First-principles data

In the lab, GeSe (gamma, hexagonal layered, P63mc) shows a highest zone-centre phonon of 269 cm⁻¹ (Raman spectroscopy).
Q: What does r2SCAN give for rhombohedral GeSe [R3m] (remark: without LO-TO splitting)?
A: The highest phonon wavenumber at q = 0 (without LO–TO splitting) is 187 cm^-1.